First-principles data

We ran HSE06+D3(BJ) on VSTe [P3m1] (remark: doubtful) and found that its GH is 16.70 GPa, its Hill-averaged Young's modulus is 44.21 GPa, its elastic stiffness coefficient c11 is 84.57 GPa, its elastic stiffness coefficient c12 is 59.44 GPa, its elastic stiffness coefficient c13 is 12.64 GPa and its elastic stiffness coefficient c33 is 61.09 GPa.
We ran r2SCAN on monoclinic C1 Cl1 O2 Pb1 [C2/m] (+2% (010) biaxial strain, out-of-plane dimension fixed) (remark: without LO-TO splitting) and found that its highest Γ-point phonon frequency is 1651 cm^-1.
When famatinite InGa3As4 (under an applied pressure of 3 GPa) is calculated with PBEsol (remark: without LO-TO splitting), the highest Γ-point phonon frequency is 280 cm^-1.
We ran HSE06 on orthorhombic Ag1 Cu1 Fr2 O4 [Amm2] and found that its a-axis length is 5.703 Å, its lattice parameter b is 5.497 Å, its lattice constant c is 12.50 Å, its mass density is 5.776 g/cm³, its mean nearest-neighbour distance is 2.142 Å and its average distance from O to its 2 nearest neighbors is 1.901 Å.
We ran r2SCAN on Al2CO [I-42d] and found that its me* is 0.38 m₀.
We ran PBEsol on BaAl2AgGe [I4mm] and found that its formation enthalpy is -0.40 eV/atom.
When monoclinic As2 Bi4 S1 Se3 [Cm] is calculated with SOGGA11, the formation enthalpy is -0.12 eV/atom.
When orthorhombic zinc aluminate [Cmcm] is calculated with r2SCAN+D3(BJ)-ATM, the formation enthalpy is -2.76 eV/atom. Experiment gives ZnAl2O4 (cubic, Fd-3m) a formation enthalpy of -2071.1 kJ/mol (298 K).
When orthorhombic C1 Ge1 Hf3 [Cmcm] is calculated with MACE-MPA-0 (machine-learned potential), the bulk modulus K is 164 GPa.
When tetragonal Au3 Ga4 Pt1 [P4/mmm] is calculated with PBEsol, the atomic volume is 16.3 Å³ per atom.
We ran PET-OMat-S+D3(BJ) (machine-learned potential) on orthorhombic Cd1 Ge1 Li2 Se2 Te2 [Fmm2] (+1% biaxial strain parallel to (010)) and found that its total energy per atom referenced to zero strain is 0.951 meV per atom and its average of the two in-plane principal stresses (tension taken as positive) is 0.561 GPa.
When hexagonal Cu1 In1 [P6_3/mmc] is calculated with BEEF-vdW (remark: without LO-TO splitting), the highest Γ-point phonon frequency is 210 cm^-1.
When orthorhombic Co5 Pt1 [Cmmm] is calculated with PBEsol, the atomic volume is 11.3 Å³ per atom.
When hexagonal lutetium oxysulfide [P6_3/mmc] is calculated with sX-LDA, the computed energy band gap is 3.60 eV. As measured, Lu2O2S (P-3m1) has a band gap of 4.48 eV (powder, diffuse reflectance).
We ran LDA on orthorhombic C2 Ge3 Si6 Sn1 [Fmm2] and found that its highest zone-center phonon frequency of the computed cell is 706.4 cm^-1.
We ran PET-OMAD-S (machine-learned potential) on tetragonal Ag1 Ba2 [I4/mmm] (remark: without LO-TO splitting) and found that its highest Γ-point phonon frequency is 88 cm^-1.
When monoclinic S2 Se4 Te1 Zn7 [Cm] (under +5.4% shear between [001] and [010]) is calculated with Stillinger-Weber (force field), the total energy per atom referenced to zero strain is 8.085 meV per atom and the shear stress τ is 2.116 GPa.
When trigonal Na1 Rh1 S2 [P-3m1] (uniaxial [11-20] strain of +1%) is calculated with r2SCAN, the minimum optical phonon frequency ω_min at the Γ point (imaginary modes negative) is 130.2 cm^-1, the orientationally averaged electronic relative permittivity εr,∞ is 9.604 and the directionally averaged long-wavelength refractive index is 3.099.
When orthorhombic C1 Hf1 N1 Zr1 [Pmn2_1] is calculated with PET-MAD-S 1.6 (machine-learned potential), the minimum optical phonon frequency ω_min at the Γ point (imaginary modes negative) is 57.06 cm^-1.
We ran TM on hexagonal Au5 Cu1 [P-62m] (constrained to the Au5Ag lattice) and found that its density of states N(E) averaged over approximately EF ± 0.2 eV is 0.310 states/eV per atom.
We ran vdW-DF2 on Mg3BN3 [P63/m] (at 12 GPa) and found that its computed smallest valence-to-conduction band gap at the same k-point is 3.227 eV.
When orthorhombic F6 N1 O2 V1 [Cmmm] (under an applied pressure of 1 GPa) is calculated with r2SCAN+D3(BJ) (remark: doubtful), the lattice parameter b is 6.553 Å, the minimum first-shell distance around N is 1.114 Å, the largest N–ligand distance in the first coordination shell is 1.114 Å and the volume change is -4.512 %.
When hexagonal Cu1 Sn1 [P6/mmm] is calculated with optB86b-vdW, the atomic volume is 19.4 Å³ per atom. Experimentally, Cu1 Sn1 (P63/mmc) has a volume of 19.33 Å³/atom (diffraction).
When rhombohedral Ga1 In2 N5 Sc2 [R-3m] is calculated with r2SCAN (remark: doubtful), the mean phonon thermal conductivity κph at a temperature of 300 K is 5.859 W/mK, the lattice thermal conductivity κ⊥ (normal to c) at 300 K is 6.814 W/mK, the phonon thermal conductivity along the c-axis at 300 K is 3.949 W/mK and the isotropic average of the lattice thermal conductivity tensor at 300 K in the absence of isotopic disorder is 5.874 W/mK.